Calculated properties

| crystal | space group | observed | method | remark | formation energy [eV atom⁻¹] |
|---|---|---|---|---|---|
| Al6PtNiRh4 | I4/mmm | - | r2SCAN-L | - | -1.0 |
| InNi2Ti | Fm-3m | formation enthalpy = -114 kJ/mol, or -0.2954 eV/atom (298 K, direct reaction calorimetry) | r2SCAN+rVV10 | - | -0.4 |
| Rb4Br3I | Cmmm | - | r2SCAN+SOC | - | -2.0 |
| YCaSe2 | R-3m | - | PBEsol | - | -1.9 |
| Ga4MgO7 | C2/c | - | MACE-MPA-0+D3(BJ) (machine-learned potential) | - | -2.2 |
| Pt2YMgSi2 | P-3m1 | - | HSE06 | doubtful: it includes the strain energy of another functional's geometry | -1.1 |
| BaAuCu | P-6m2 | - | HSE06 | - | -0.4 |
| GaLi3 | Fm-3m | - | r2SCAN+rVV10 | doubtful: it includes the strain energy of another functional's geometry | -0.2 |
| Pt3S2 | R32 | - | PBEsol | - | -0.1 |
| ZrHf2Se4S2 | Cm | - | mBEEF | - | -1.4 |
| ZnCdMg6O8 | P4/mmm | - | r²SCAN | - | -2.5 |
| Pb2Zn3SiP6 | C2 | - | vdW-DF-C09 | doubtful: it includes the strain energy of another functional's geometry | 0.0 |
| ordered GeS0.4Se0.6 | R-3m | - | LDA | - | -0.3 |
| B2 CoZr | Pm-3m | formation enthalpy = -71.6 kJ/mol (298 K, direct synthesis calorimetry) | LDA | not the ground state | -0.3 |
| Zn2SnMgTe4 | I-4 | - | PBEsol | - | -0.3 |
| Ga2Cu2Zr | I4/mmm | - | HSE06 | - | -0.4 |
| GeMo2SiSb2 | P-4m2 | - | r²SCAN | - | 0.0 |
| GaRhFeZr | F-43m | - | r²SCAN | - | -0.5 |
| WZn2MgAs4 | I-42m | - | PBEsol | - | 0.1 |
| InPt2Sc | P4/mmm | - | HSE06 | - | -1.1 |
| SrPtSb2 | Cmmm | - | r²SCAN | - | -0.8 |
| PtSn3O8 | Immm | - | WC | - | -1.3 |
| GaAlSc2N4 | C2/m | - | LDA | doubtful: it includes the strain energy of another functional's geometry | -1.6 |
| AuAgCs2Te2 | P-6m2 | - | LAK | - | -0.8 |
| YScZn2 | P4/mmm | - | PET-MAD-S 1.6 (machine-learned potential) | - | -0.4 |
| Mo7NbC4 | P3m1 | - | r2SCAN+D3(BJ)-ATM | - | -0.2 |
| SnSrK2S4 | I-42m | - | r²SCAN | - | -1.4 |
| Co2RuNb | P4/mmm | - | RPA@r2SCAN | doubtful: it includes the strain energy of another functional's geometry | -0.1 |
| HgCu2SiSTe2Se | Cm | - | r²SCAN | - | -0.3 |
| Sn2GeSiO8 | Cmmm | - | PBEsol | - | -2.0 |
| Pd5Zr | Cmmm | - | PBEsol | - | -0.6 |
| In4HgAs4Se | R3m | - | PBEsol | - | -0.2 |